YGaAl2N4 in Pm by DFT (r2SCAN) (remark: without LO-TO splitting) → highest phonon wavenumber at q = 0 (without LO–TO splitting) 754 cm-1
W2Mo2S7Se in Pm, -1.5% biaxial strain in the (001) plane by DFT-LDA → hole eff. mass (directional harmonic avg.) 0.803 m_e
MnCu5 in P2/m, +1.5% uniaxial strain along [001] by DFT (PBE) → electronic DOS in a window of about ±0.2 eV centered on the Fermi energy 0.457 states/eV per atom, degree of spin polarisation around EF -32.44 %, maximum local spin moment 3.378 μB, strain energy Es 1.440 meV atom⁻¹, uniaxial normal stress (compression negative) 2.792 GPa
Ga4AlPAs4 in R3m, -2% biaxial strain in the (0001) plane by DFT (PBEsol) → out-of-plane strain normal to (0001) 0.980 %
C54 titanium disilicide in Fddd, -1% biaxial strain in the (001) plane by PET-OMat-S (machine-learned potential) → strain energy Es 2.747 meV atom⁻¹, average of the two in-plane principal stresses (tension taken as positive) -3.113 GPa
RuNi in R-3m by DFT (PBEsol) → electronic DOS in a window of about ±0.2 eV centered on the Fermi energy 1.299 states/eV per atom, mean carrier speed at the Fermi energy 3.725 10⁵ m/s
LiInO2 in I41/amd, +3.6% biaxial strain in the (001) plane, other dimensions held by WC → calculated smallest valence-to-conduction band gap at the same k-point 2.180 eV
δ-TiH2 in Fm-3m, at 9 GPa by PET-OMat-S (machine-learned potential) → cell volume per atom 6.8 Å^3/atom; vs expt.: TiH2 (Fm-3m) at ambient pressure: volume = 7.42 Å³/atom (diffraction)
Ni2AuIn3 in Cmmm by DFT-LDA → heat of formation -0.24 eV/atom
Ti3Co2Al2 in C2/m, +0.75% biaxial strain in the (001) plane by DFT (PBE) → electronic DOS in a window of about ±0.2 eV centered on the Fermi energy 0.885 states/eV per atom
phosphorus(III) iodide in P63 by DFT-LDA → cell volume per atom 34.3 Å^3/atom
CdSiN2 in R3m, at 4 GPa by MACE-MPA-0 (machine-learned potential) → lowest zone-center optical phonon frequency (negative if imaginary) 112.6 cm-1
TcO3 in Pm-3m by r2SCAN+SOC → incompressibility 236 GPa
BaFe2P2O8 in P-1, +2.4% uniaxial strain along [010] by HSEsol → maximum local spin moment 3.679 μB; vs expt.: unstrained BaFe2P2O8 (R-3): ordered moment = 5 μB (for Fe, powder neutron diffraction)
TaMo2N3 in P-3m1, +1.5% biaxial strain in the (10-10) plane, other dimensions held by DFT (PBEsol) → ⟨dNN⟩ 2.193 Å, minimum distance from Ta to its nearest neighbors 2.209 Å, distance from tantalum to the furthest atom in its first coordination sphere 2.220 Å
CoPd in R-3m by DFT (PBEsol) → net spin moment 1.09 μB/atom; vs expt.: CoPd (alloy, Fm-3m): saturation moment per atom = 1.165 μB (magnetic induction)
D023 ZrAl3 in I4/mmm by PET-OMat-S (machine-learned potential) → cell volume per atom 17.5 Å^3/atom; vs expt.: volume = 17.26 Å³/atom (diffraction)
cadmium(II) telluride by PBE+D3(BJ) → calculated VBM–CBM gap 0.58 eV; vs expt.: band gap = 1.5 eV (zinc blende)
ZrPtSe4 in P2/c, -1% biaxial strain in the (100) plane by HSE06@PBE → calculated VBM–CBM gap 0.94 eV
HfZr2Nb2N5 in R3m, +1% uniaxial strain along [0001] by DFT (r2SCAN) → electronic DOS in a window of about ±0.2 eV centered on the Fermi energy 0.337 states/eV per atom, strain energy Es 0.990 meV atom⁻¹, uniaxial normal stress (compression negative) 2.995 GPa
ordered W0.5Mo0.5O3 in Fm-3m, +2% biaxial strain in the (001) plane by DFT (PBEsol) → strain energy Es 16.74 meV atom⁻¹, average of the two in-plane principal stresses (tension taken as positive) 10.73 GPa
Se3Cl2 in P21/c, +2.4% uniaxial strain along [100], other dimensions held by DFT-LDA (remark: doubtful) → conduction-band effective mass 1.05 m_e
lanarkite-type lead oxymolybdate, +2% uniaxial strain along [100] by PET-MAD-S 1.6 (machine-learned potential) → strain energy Es 1.111 meV atom⁻¹, uniaxial normal stress (compression negative) 0.997 GPa
NbS2I2, 2D slab by DFT (PBEsol) (remark: doubtful) → hole eff. mass (directional harmonic avg.) 1.642 m_e